Computed values

PtTiSe2Te2 (No. 6), V_Se[0] center (next to 1 Pt and 2 Ti), 24 atoms per supercell, pure elements as reference by PBE+D3(BJ) => defect formation energy 2.48 eV
SnGe3 (R3m), (11-20) surface, 8.5 Å film, hydrogen-capped by GGA-PBEsol => E_vac − E_CBM 3.85 eV
MgZn2-type Ru2Zr, (10-10) surface plane, 4.4-Å-thick slab by GGA-PBE => vacuum work function 3.25 eV
WNbS4 (No. 59), freestanding sheet, layer number N = 1 by PBE+D3(BJ) => density of electronic states g(E) within roughly 0.2 eV on either side of the Fermi level 0.457 states/eV per atom
SbSeI (No. 14), S_Se center, 1 out of 12 by rev-vdW-DF2 => cell length a 4.139 Å, unit-cell parameter b 10.49 Å, c-axis lattice parameter 8.715 Å, mean dopant–neighbour distance over the 3 closest atoms 2.650 Å, volume change per atom -0.457 %
AlNi6Sb (No. 25) by SCAN => density of electronic states g(E) within roughly 0.4 eV on either side of the Fermi level 0.745 states/eV per atom
Cd3SSeTe (No. 156), V_Cd[0] center (next to 1 S and 3 Te), 24 atoms per supercell, pure elements as reference by GGA-PBE => defect formation energy 2.29 eV
PtSnS4 (No. 12), freestanding sheet, 2-layer by DFT-LDA => computed lowest direct bandgap 1.140 eV
CoNiSi4 (R-3m), (11-20) surface, 5.7 Å film by GGA-PBE (remark: doubtful) => density of electronic states g(E) within roughly 0.2 eV on either side of the Fermi level 0.598 states/eV per atom
InSc2N3 (No. 71), (001) surface plane, 9.6-Å-thick slab by GGA-PBEsol => computed E_gap 0.69 eV
wulfenite (PbMoO4) (I41/a) by GGA-PBEsol => V/N 14.7 Å³ per atom [observed: volume = 14.88 Å³/atom (diffraction)]
antifluorite SnMg2 (No. 225), (111) surface plane, 15.6-Å-thick slab by GGA-PBEsol => γ_surf 0.51 J m-2
BiSrO2Cl (No. 63), (100) surface plane, 11.4-Å-thick slab by GGA-PBEsol => VBM depth below vacuum 5.91 eV
NbHfO4 (No. 59), (010) surface plane, 7.2-Å-thick slab by DFT-LDA => VBM depth below vacuum 3.70 eV
hexagonal MnSb by GGA-PBE => cell length a 4.091 Å, c-axis lattice parameter 5.597 Å, ρ_calc 7.234 g/cm^3, average nearest-neighbor distance 2.745 Å, shortest interatomic distance 2.745 Å [observed: a = 4.15, c = 5.78 Å (NiAs type), density = 6.9 g/cm³]
Ti4Si3Ge (Fmmm), As substituting for Si (next to 2 Ge, 2 Si and 8 Ti), 8.33% As by r²SCAN => cell length a 7.264 Å, unit-cell parameter b 7.462 Å, c-axis lattice parameter 8.898 Å, mean dopant–neighbour distance over the 12 closest atoms 2.850 Å, volume change per atom 1.881 %